{"compound": "trigonal SSe4Te5Zr5", "space_group": "#156", "method": "rev-vdW-DF2", "formation energy per atom [eV atom⁻¹]": -1.16}
{"compound": "Ru9Ni", "space_group": "P-6m2", "method": "LDA", "remark": "doubtful: it includes the strain energy of another functional's geometry", "formation energy per atom [eV atom⁻¹]": 0.05}
{"compound": "trigonal S2Se2Te2Zr3", "space_group": "#156", "method": "r2SCAN+D3(BJ)", "remark": "doubtful", "V/N [Å3/atom]": 26.3}
{"compound": "NbSi", "space_group": "F-43m", "method": "LDA", "remark": "doubtful: it includes the strain energy of another functional's geometry", "ΔE relative to Cmmm [meV/atom]": 1377}
{"compound": "monoclinic AlO4W", "space_group": "#12", "system": "(001)-plane biaxial strain: +1.2%", "method": "r2SCAN", "V/N [Å3/atom]": 10.1, "observed": "unstrained AlO4W (C2/m): volume 9.78 Å³/atom (diffraction)"}
{"compound": "CuCo7", "space_group": "P-6m2", "method": "HSE06", "remark": "doubtful: the cell isn't fully relaxed", "computed band gap Eg [eV]": 0.00}
{"compound": "tetragonal GeIn2O", "space_group": "#122", "method": "MVS", "remark": "doubtful: the average over energy may be far from the value at the Fermi level itself, and can even change the other way", "density of states within about 0.2 eV of the Fermi energy [states/eV per atom]": 0.075}
{"compound": "α-GeSe", "space_group": "Pnma", "method": "TM", "computed band gap Eg [eV]": 0.92, "observed": "band gap 1.08 eV (powder, optical reflectance)"}
{"compound": "orthorhombic Al4Ga2P7Sc", "space_group": "#44", "method": "GW (G0W0 from HSE06)", "computed lowest direct bandgap [eV]": 2.225}
{"compound": "BaCu4P2", "space_group": "R-3m", "method": "PET-OMat-S (machine-learned potential)", "V/N [Å3/atom]": 16.8}
{"compound": "trigonal Al2PdPt3Y2", "space_group": "#156", "system": "-1% strain applied along the [0001] axis", "method": "r2SCAN", "density of states within about 0.2 eV of the Fermi energy [states/eV per atom]": 0.512, "strain energy Es [meV/atom]": 0.752, "uniaxial stress (tension positive) [GPa]": -1.236}
{"compound": "monoclinic NiSn", "space_group": "#12", "method": "BEEF-vdW", "density of states within about 0.2 eV of the Fermi energy [states/eV per atom]": 0.392}
{"compound": "monoclinic H2LaO4Yb", "space_group": "#6", "system": "-2.4% biaxial (100) strain at constant perpendicular cell length", "method": "HSE06", "photon energy at which the absorption coefficient reaches 10 μm⁻¹ [eV]": 6.650, "reflectivity R(λ = 589 nm) [%]": 8.771, "n at 589 nm": 1.842, "extinction coefficient at 589 nm": 0.000, "n at 193 nm": 2.251, "extinction coefficient at 193 nm": 0.074}
{"compound": "monoclinic As2C2F12N2Te4", "space_group": "#14", "system": "0.5 GPa", "method": "HSE06+D3", "computed band gap Eg [eV]": 2.18}
{"compound": "zinc-blende SiGe", "space_group": "F-43m", "system": "+1% uniaxial strain along [001]", "method": "GFN1-xTB (tight binding)", "effective mass of electrons [m0]": 0.31}
{"compound": "niggliite (PtSn)", "method": "WC", "density of states within about 0.2 eV of the Fermi energy [states/eV per atom]": 0.373, "average Fermi velocity [10⁵ m/s]": 9.612}
{"compound": "tetragonal PuRh2Si2", "space_group": "#139", "system": "(100)-plane biaxial strain: +3%", "method": "HSE06", "remark": "not the ground state", "density of states within about 0.2 eV of the Fermi energy [states/eV per atom]": 0.307, "spin polarisation of the electronic states near the Fermi level [%]": -3.56, "maximum spin magnetic moment on a single atom [μB]": 4.887}
{"compound": "tetragonal AgTa", "space_group": "#123", "method": "LAK", "density of states within about 0.2 eV of the Fermi energy [states/eV per atom]": 0.773, "average Fermi velocity [10⁵ m/s]": 5.842}
{"compound": "tetragonal AlCuMg2S4", "space_group": "#121", "method": "HSE06", "effective mass of electrons [m0]": 0.25}
{"compound": "trigonal As2CsKPb2", "space_group": "#156", "method": "r2SCAN", "computed band gap Eg [eV]": 0.61}
{"compound": "trigonal Re2S5Ta2Te3", "space_group": "#156", "method": "HSE06+D3(BJ)", "computed band gap Eg [eV]": 0.00}
{"compound": "tetragonal CHf4N4V", "space_group": "#107", "method": "MACE-MPA-0 (machine-learned potential)", "lowest ω_opt(Γ) (< 0 if imaginary) [1/cm]": 74.24}
{"compound": "rhombohedral AgIn4Ni2", "space_group": "#166", "method": "BEEF-vdW", "density of states within about 0.2 eV of the Fermi energy [states/eV per atom]": 0.500}
{"compound": "trigonal As3Ga2In2Sb", "space_group": "#156", "method": "AM05", "V/N [Å3/atom]": 27.1}
{"compound": "rhombohedral Pd3S5Se", "space_group": "#146", "system": "(0001)-plane biaxial strain: -1%", "method": "rev-vdW-DF2", "density of states within about 0.2 eV of the Fermi energy [states/eV per atom]": 0.350, "strain energy Es [meV/atom]": 1.949, "half-trace of the in-plane stress tensor (compression negative) [GPa]": -1.752}
{"compound": "orthorhombic B2CaSe4", "space_group": "#66", "system": "fixed CaB2S4 cell", "method": "PBEsol", "remark": "doubtful", "hole effective mass (harmonic mean over directions) [m0]": 0.399}
{"compound": "monoclinic SSe4Sn5", "space_group": "#12", "method": "SevenNet-0 (machine-learned potential)", "remark": "without LO-TO splitting", "maximum zone-center phonon frequency (no LO-TO splitting) [1/cm]": 168}
{"compound": "monoclinic CdO5Te2", "space_group": "#15", "method": "MS1", "V/N [Å3/atom]": 16.4}
{"compound": "orthorhombic Cu7Pt5", "space_group": "#65", "method": "BEEF-vdW", "density of states within about 0.4 eV of the Fermi energy [states/eV per atom]": 0.610}
{"compound": "tetragonal GePt7Si6", "space_group": "#123", "method": "r2SCAN", "density of states within about 0.4 eV of the Fermi energy [states/eV per atom]": 0.342}
{"compound": "tetragonal Pd2PuSi2", "space_group": "#139", "method": "HSE06", "density of states within about 0.4 eV of the Fermi energy [states/eV per atom]": 0.506}
{"compound": "tetragonal Co4RuSi5", "space_group": "#83", "method": "HSE06", "density of states within about 0.2 eV of the Fermi energy [states/eV per atom]": 0.329}